Simulation summary

DFT (r2SCAN) predicts that WC-type ruthenium monoboride (remark: without LO-TO splitting) has a highest-frequency Γ mode without LO–TO splitting of 545 cm⁻¹.
DFT (r2SCAN) gives ordered ZnS0.6Se0.2Te0.2 [Imm2, no. 44] (remark: without LO-TO splitting) a highest-frequency Γ mode without LO–TO splitting of 314 cm⁻¹.
DFT (r2SCAN) predicts that Li3PSSe3 [Cm] (remark: without LO-TO splitting) has a highest-frequency Γ mode without LO–TO splitting of 512 cm⁻¹.
DFT (LDA) predicts that Br [I4/m] (remark: without LO-TO splitting) has a highest-frequency Γ mode without LO–TO splitting of 223 cm⁻¹. In the lab, Br (Cmce) shows a highest zone-centre phonon of 301 cm⁻¹ (Raman spectroscopy).
PET-OMat-S (machine-learned potential) predicts that Ca2SrF6 [P-31m, no. 162] (remark: without LO-TO splitting) has a highest-frequency Γ mode without LO–TO splitting of 377 cm⁻¹.
DFT (PBEsol) predicts that GaSnAgF6 [P312, no. 149] (-3% biaxial strain in the (11-20) plane, other dimensions held) (remark: without LO-TO splitting) has a highest-frequency Γ mode without LO–TO splitting of 513 cm⁻¹.
DFT (PBEsol) predicts that PbGe3C2 [P3m1, no. 156] (at 5 GPa) (remark: without LO-TO splitting) has a highest-frequency Γ mode without LO–TO splitting of 692 cm⁻¹.
DFT (r2SCAN) gives SnRuMg [Pmmm, no. 47] (on the lattice of MgRuGa) (remark: without LO-TO splitting) a highest-frequency Γ mode without LO–TO splitting of 373 cm⁻¹.
DFT (PBEsol) gives Al5As4Sb [I-4m2] (+0.5% uniaxial strain along [001]) (remark: without LO-TO splitting) a highest-frequency Γ mode without LO–TO splitting of 374 cm⁻¹.
DFT (PBEsol) predicts that Ga2Fe2YC [P4/mmm, no. 123] (-3% biaxial strain in the (001) plane) (remark: without LO-TO splitting) has a highest-frequency Γ mode without LO–TO splitting of 676 cm⁻¹.
PET-OMat-S (machine-learned potential) predicts that AuSbTe [C2/c, no. 15] (remark: without LO-TO splitting) has a highest-frequency Γ mode without LO–TO splitting of 150 cm⁻¹. In the lab, AuSbTe (C2/c) shows a highest zone-centre phonon of 159 cm⁻¹ (micro-Raman).
BEEF-vdW predicts that ordered In0.5Ga0.5BSb2 [Amm2, no. 38] (remark: without LO-TO splitting) has a highest-frequency Γ mode without LO–TO splitting of 483 cm⁻¹.
DFT (r2SCAN) predicts that Pt3Nb [Pm-3m, no. 221] (+1% biaxial strain in the (001) plane, other dimensions held) (remark: without LO-TO splitting) has a highest-frequency Γ mode without LO–TO splitting of 155 cm⁻¹.
DFT (r2SCAN) gives In5PSb4 [R3m] (-1.5% biaxial strain in the (0001) plane) (remark: without LO-TO splitting) a highest-frequency Γ mode without LO–TO splitting of 300 cm⁻¹.
PET-OMAD-S (machine-learned potential) gives Ti5Te [Cmmm, no. 65] (at 16 GPa) (remark: without LO-TO splitting) a highest-frequency Γ mode without LO–TO splitting of 316 cm⁻¹.
DFT (PBEsol) predicts that Ga2InSbAs4 [Pmm2, no. 25] (on the lattice of InGa2AlAs4) (remark: without LO-TO splitting) has a highest-frequency Γ mode without LO–TO splitting of 281 cm⁻¹.
GFN1-xTB (tight binding) gives SnSi5 [C2/m, no. 12] (remark: without LO-TO splitting) a highest-frequency Γ mode without LO–TO splitting of 474 cm⁻¹.
SevenNet-l3i5 (machine-learned potential) predicts that Ti4C2GeCd [P-6m2, no. 187] (remark: without LO-TO splitting) has a highest-frequency Γ mode without LO–TO splitting of 555 cm⁻¹.
DFT (PBEsol) predicts that CuAlSiSe4 [I-4] (remark: without LO-TO splitting) has a highest-frequency Γ mode without LO–TO splitting of 411 cm⁻¹.
PET-MAD-S 1.6 (machine-learned potential) predicts that MoNbZrP3 [R3, no. 146] (remark: without LO-TO splitting) has a highest-frequency Γ mode without LO–TO splitting of 371 cm⁻¹.
hybrid DFT (HSE06) gives hexagonal close-packed iridium (+1.2% biaxial strain in the (11-20) plane) (remark: without LO-TO splitting) a highest-frequency Γ mode without LO–TO splitting of 176 cm⁻¹.
hybrid DFT (HSE06) predicts that Ba4CaSe5 [R-3m] (remark: without LO-TO splitting) has a highest-frequency Γ mode without LO–TO splitting of 215 cm⁻¹.
DFT (r2SCAN) gives In2ScYN4 [P4mm, no. 99] (-2% biaxial strain in the (001) plane) (remark: without LO-TO splitting) a highest-frequency Γ mode without LO–TO splitting of 600 cm⁻¹.
DFT (r2SCAN) predicts that B20 RuGe [P213, no. 198] (+2% uniaxial strain along [111]) (remark: without LO-TO splitting) has a highest-frequency Γ mode without LO–TO splitting of 299 cm⁻¹.